Computed values

r²SCAN run on RuWCN (P-6m2), at 9 GPa finished: DOS near EF (about ±0.2 eV) = 0.619 states/eV per atom
WC run on B2 ruthenium aluminide finished: DOS near EF (about ±0.2 eV) = 0.813 states/eV per atom, mean magnitude of the group velocity on the Fermi surface = 5.391 10⁵ m/s
PET-OMat-S (machine-learned potential) run on Ti2Ta2VN5 (I4mm) finished: bulk modulus B = 286 GPa
Tersoff (force field) run on Ge3Si (P-4m2), +1.5% uniaxial strain along [100] finished: atomic volume = 22.1 Å3/atom
r²SCAN run on ordered AlSe0.5S0.5, freestanding sheet, -0.75% biaxial strain in its plane finished: ionization potential = 6.36 eV
GGA-PBE run on 10H-zinc sulfide, at 4.5 GPa finished: effective mass of electrons = 0.18 m₀; vs measured: ZnS (F-43m) at ambient pressure: electron mass = 0.2 m_e (infrared cyclotron resonance in pulsed fields)
PW91 run on TiVSe2Te2, freestanding sheet, +2% biaxial strain in its plane finished: magnetic moment = 0.23 μ_B/atom
DFT-LDA run on ScInAlN3 (P3m1) finished: a = 3.099 Å, unit-cell parameter c = 7.553 Å, density = 6.048 g/cc, ⟨dNN⟩ = 2.155 Å, distance from indium to the closest atom in its first coordination shell = 2.255 Å, distance from In to its farthest first-shell neighbor = 2.291 Å